Al3In3P5Sb (No. 156) by r²SCAN+rVV10 -> DOS within ~0.4 eV of EF 0.067 states/eV per atom
Al3Ga2Ti (No. 115) by SevenNet-0 (machine-learned potential) (remark: doubtful: the cell is unstable against strain in DFT) -> elastic modulus C44 2.59 GPa, Poisson's ratio from the Hill-averaged bulk and shear moduli 0.438
Lu3LaO6 (No. 146) by DFT (PBEsol) (remark: without LO-TO splitting) -> highest optical phonon frequency at Γ 609 1/cm
PtSr2O4 (No. 65) by DD-RSH-CAM -> computed bandgap energy 4.32 eV
Hf3Si2 (No. 127), -1% equibiaxial strain in (001) by HSE06 hybrid DFT -> computed bandgap energy 0.00 eV
Al3InSc2N6 (No. 164) by SCAN0 -> volume per atom 9.9 Å³/atom
PdSrF6 (No. 225) by mBEEF -> E_f -2.58 eV atom⁻¹
Ti3ZrS8 (No. 166) by WC -> Voigt–Reuss–Hill shear modulus 32.62 GPa, isotropic Young's modulus in the Voigt–Reuss–Hill (VRH) scheme 80.68 GPa, highest Γ-point phonon frequency of the simulation cell 371.8 1/cm, Poisson's ratio from the Hill-averaged bulk and shear moduli 0.237, polycrystalline longitudinal elastic wave velocity vl 5.236 km/s, transverse wave speed cT in a polycrystalline solid 3.075 km/s
Zn2SrRbKSe4 (No. 8) by SevenNet-l3i5+D3(BJ) (machine-learned potential) -> E_f -1.20 eV atom⁻¹
PdAs2 (No. 15) by r2SCAN meta-GGA -> bulk modulus B 89 GPa
epsilon-InSe, +0.8% axial strain in the [0001] direction by r²SCAN+D3(BJ) (remark: without LO-TO splitting) -> highest optical phonon frequency at Γ 228 1/cm; vs experimental value: unstrained InSe (P-6m2): highest zone-centre phonon 226 cm⁻¹ (Raman scattering)
ZnPb3S4 (No. 123), in the unit cell of Pb3SnS4 by HSE06 hybrid DFT -> lowest zone-center optical phonon frequency (negative if imaginary) -149.5 1/cm
NiBa2Si3 (No. 25) by SevenNet-l3i5 (machine-learned potential) -> Voigt–Reuss–Hill shear modulus 22.53 GPa, isotropic Young's modulus in the Voigt–Reuss–Hill (VRH) scheme 59.35 GPa, Poisson's ratio from the Hill-averaged bulk and shear moduli 0.317, polycrystalline longitudinal elastic wave velocity vl 4.259 km/s, transverse wave speed cT in a polycrystalline solid 2.204 km/s, Debye temperature from elastic constants 251.5 K
CuHfGe (No. 194) by HSE06 hybrid DFT -> volume per atom 16.0 Å³/atom
TaWRu4Ag2 (C2/m) by r²SCAN+SOC -> E_f 0.24 eV atom⁻¹
NaBrF2 (No. 194), -1.5% axial strain in the [0001] direction by DFT-LDA -> volume per atom 16.8 Å³/atom
In2Ti2N (No. 166) by OFR2 -> volume per atom 16.2 Å³/atom
SnGaTi4N2 (No. 187) by r2SCAN meta-GGA -> density ρ 6.235 g/cm³, average distance from each atom to its closest neighbor 2.282 Å, unit cell dimension a 3.048 Å, cell length c 13.50 Å, Ti-site bond length averaged over the 3 nearest neighbours 2.098 Å
Zn3CdO4 (No. 166), in the unit cell of MgZn3O4 by HSE06 hybrid DFT -> computed bandgap energy 2.30 eV; vs experimental value: Zn3CdO4 (alloy, P63mc): band gap 2.46 eV (film, near-band-edge luminescence)
SnGe3S8 (No. 12) by optB88-vdW -> E_f -0.37 eV atom⁻¹
Pt2PdSrO6 (No. 65) by r²SCAN+rVV10 -> E_f -1.23 eV atom⁻¹
ZrIn2ZnN4 (No. 82), in the unit cell of ZnSc2ZrN4 by HSE06 hybrid DFT -> computed bandgap energy 2.54 eV
Ni2CuIn (P4/mmm) by DFT (PBEsol) -> volume per atom 12.8 Å³/atom
InAl3Mg2O8 (No. 8), in the unit cell of Mg2Al3GaO8 by DD-r²SCANH+SOC -> computed minimum direct band gap 7.393 eV